DFT results

* wurtzite BP in P6<sub>3</sub>mc: PET-MAD-S 1.6 (machine-learned potential) shear modulus (Hill average) 158.3 GPa, Young's modulus (Hill average) 361.6 GPa, elastic constant C11 401.0 GPa, elastic constant C12 72.94 GPa, elastic constant C13 30.89 GPa, elastic constant C33 444.1 GPa; vs lab value: BP (F-43m): shear modulus 136 GPa, Young's modulus 362 GPa (polycrystal, nanoindentation)
* wurtzite-derived ZnSiN<sub>2</sub>, (010) biaxial strain, ε = -2%: HSE06@PBE calculated band gap 4.82 eV
* rock-salt TiC in Fm-3m: GFN1-xTB (tight binding) longitudinal speed of sound in a polycrystal 9.526 km/s, transverse speed of sound in a polycrystal 5.266 km/s, elastic Debye temperature 816.3 K; vs lab value: longitudinal speed of sound 10.12 km/s (ceramic, ultrasonic pulse-echo), transverse speed of sound 6.1 km/s (ceramic, 96% dense, pulse-echo ultrasonic), Debye temperature 845 K (calorimetric, per gram-atom of alloy, low-temperature heat capacity)
* Fe<sub>2</sub>AlSi in Fm-3m: SCAN density of states within about 0.2 eV of the Fermi level 0.659 states/eV per atom, mean Fermi velocity 3.491 10⁵ m/s
* VHfN<sub>2</sub> in P-6m2: DFT-r2SCAN density of states within about 0.2 eV of the Fermi level 0.626 states/eV per atom, mean Fermi velocity 3.780 10⁵ m/s
* ZnCdSn<sub>2</sub>O<sub>4</sub> in P4/mmm: SevenNet-0 (machine-learned potential) bulk modulus 119 GPa
* NbTaC<sub>2</sub> in P-6m2, (10-10) biaxial strain, ε = +1.2%: PET-OMAD-S (machine-learned potential) energy relative to the unstrained cell 6.025 meV/atom, mean in-plane stress, positive in tension 7.066 GPa
* BiAgO<sub>2</sub> in R-3m: SevenNet-0 (machine-learned potential) lowest optical phonon at the zone centre (negative if imaginary) -41.07 cm⁻¹